{"formula": "HfZr2Se6", "sg": "R-3", "xc": "PBE0@PBE", "calculated minimum direct energy gap [eV]": 2.427}
{"formula": "MgZnHgTe3", "sg": "Imm2", "xc": "r²SCAN+D3(BJ)", "calculated minimum direct energy gap [eV]": 1.182}
{"formula": "diamond cubic Si", "sg": "Fd-3m", "case": "(111) surface, 9.5 Å film, hydrogen-capped", "xc": "HSE", "calculated minimum direct energy gap [eV]": 2.488, "measured": "bulk Si (diamond, Fd-3m): smallest direct gap 3.4 eV (approximate)"}
{"formula": "Ge2NBr", "sg": "Pmn21", "xc": "HSE06@PBE", "calculated minimum direct energy gap [eV]": 1.533}
{"formula": "1T-SnSe2", "xc": "DFT-LDA", "calculated minimum direct energy gap [eV]": 0.909, "measured": "smallest direct gap 1.62 eV (optical measurement)"}
{"formula": "HfSiC2", "sg": "R3m", "case": "(11-20) surface, 8.2 Å film", "xc": "HSE06@PBE", "calculated minimum direct energy gap [eV]": 1.599}
{"formula": "ordered WSe1.5S0.5", "sg": "Cm", "case": "atomically thin sheet, 1 monolayer", "xc": "GLLB-SC", "calculated minimum direct energy gap [eV]": 2.299}
{"formula": "beta-Ge3N4", "sg": "P63/m", "case": "(0001) surface, 7.7 Å film", "xc": "PBEsol+D3", "calculated minimum direct energy gap [eV]": 0.795}